We ran r²SCAN on Fe_Ga (site 1 of 4) in InGa4AlP6 (space group P3m1) (1 in 12) and found that its lattice constant a is 3.892 Å, its lattice constant c is 19.31 Å, its mean distance from the doped site to its 4 nearest neighbours is 2.341 Å and its change in volume per atom is 0.087 %.
When O_N in In2NAs (space group R3m) (under -2% of biaxial strain in the (0001) plane (on the ordered crystal's own axes), 1 in 7) is calculated with GGA-PBE, the lattice constant a is 3.847 Å, the lattice constant c is 20.31 Å, the mean distance from the doped site to its 4 nearest neighbours is 2.340 Å and the change in volume per atom is 0.208 %.
When Ag_Pt in cubic PtBi2 (12.5% Ag) is calculated with r²SCAN, the lattice constant a is 6.801 Å, the mean distance from the doped site to its 6 nearest neighbours is 2.887 Å and the change in volume per atom is 1.366 %.
As measured, Ca3GeO (Imma) has a = 6.676, b = 9.441, c = 6.676 Å (single crystal, 100 K, single-crystal XRD, on the paper's own axes). When Ca3GeO (space group Imma) is calculated with GGA-PBEsol, the lattice constant a is 6.606 Å, the lattice constant b is 9.351 Å, the lattice constant c is 6.637 Å, the density is 3.384 g/cm³, the mean distance to the nearest neighbour is 2.489 Å and the mean distance from Ge to its 12 nearest neighbours is 3.314 Å.